| crystal | symmetry | system | functional | remark | result | experiment |
|---|---|---|---|---|---|---|
| O7OsSb2 | Pnna, #52 | - | r²SCAN+rVV10 | - | volume 11.3 Å³/atom | - |
| AlBi2CuS5 | P2_1/m, #11 | - | r²SCAN+rVV10 | - | volume 22.9 Å³/atom | - |
| AlCr2Ru3 | P-3m1, #164 | - | DFT (PBEsol) | - | shear modulus 120 GPa; Young's modulus 310 GPa | - |
| C3Mn2V2 | R-3m, #166 | - | DFT (r2SCAN) | - | shear modulus 151 GPa; Young's modulus 372 GPa | - |
| Ba4FMn2O11SbTa | Cmc2_1, #36 | - | DFT (r2SCAN) | - | lead of the best altermagnetic order over the best other -12.1 meV per magnetic atom | - |
| manganese orthosilicate | Pnma, #62 | - | DFT (r2SCAN) | - | shear modulus 51 GPa; Young's modulus 135 GPa | shear modulus = 54 GPa (olivine, single crystal, 298 K, isotropic average) |
| BaTcO3 | P63mc | - | DFT (r2SCAN) | - | bulk modulus 127 GPa | - |
| CaCu3Ni2O12W2 | Pn-3, #201 | transition: Néel | HSE06 fit to orders | from a doubtful fit | Curie-Weiss temperature by the fit to orders in HSE06 6 K | - |
| ILa4O4Sb | P-1, #2 | - | DFT (r2SCAN) | - | electronic permittivity by r2SCAN 6.77 | - |
| titanium dioxide | I-42d, #122 | (101) surface | DFT (r2SCAN) | - | ionization potential 7.23 eV | TiO2 (I41/amd): ionisation energy = 8.07 eV ((101) face, photoelectron spectroscopy) |
| Cu2Ni2O5 | C2/m, #12 | - | r²SCAN+U | - | volume 9.7 Å³/atom | - |
| NO5PrSrTc2 | C2, #5 | - | DFT (r2SCAN) | - | density 6.95 g/cm³ | - |
| AlO3Ru | P2_1/c, #14 | - | DFT (r2SCAN) | - | largest atomic moment 0.88 μB | - |
| F4FeNbO2 | P2_1, #4 | - | r²SCAN+U+rVV10 | - | volume 13.5 Å³/atom | - |
| CsInO2 | R-3m, #166 | - | DFT (r2SCAN) | - | density 6.84 g/cm³; energy above competing phases 46 meV/atom; cohesive energy 3.82 eV/atom | - |
| Br3C2I3Rb8 | R-3m, #166 | (0001) surface | DFT (r2SCAN) | - | ionization potential 3.97 eV | - |
| MnPr2Te5Tl | C2/m, #12 | - | DFT (r2SCAN) | - | density 5.91 g/cm³; energy above competing phases 112 meV/atom; states at Fermi level 0.32 per eV per atom | - |
| AuC4Rh5 | R-3m, #166 | - | DFT (r2SCAN) | - | magnetic moment 0.00 μB/atom | - |
| BiCa2N3Sr | Imm2, #44 | - | DFT (r2SCAN) | - | formation energy -0.80 eV/atom | - |
| CCr3FeNiSi | F-43m, #216 | (110) surface | DFT (r2SCAN) | - | surface energy 2.49 J/m2 | - |
| barium zirconium selenide | Pnma, #62 | - | r²SCAN+rVV10 | - | formation energy -1.94 eV/atom | - |
| K2MoBr6 | P4/mnc | - | r²SCAN+U+rVV10 | - | bulk modulus 18 GPa | - |
| Ru3SiV2 | P-3m1, #164 | double counting: fixed, bands: pbesol, kelvin: 600 | PBEsol+DMFT at 600 K with a fixed double counting, paramagnetic | - | paramagnet's gap by DMFT 0.0 eV; mass enhancement by DMFT 1.31; electronic heat capacity coefficient γ by DMFT, per formula unit 15.9 mJ/(mol K²); paramagnet's largest lasting local moment along one axis by DMFT 0.34 μB; largest instantaneous local moment along one axis by DMFT 1.86 μB | - |
| F6Mn | P-1, #2 | - | r²SCAN+U+rVV10 | - | shear modulus 9 GPa; Young's modulus 24 GPa | - |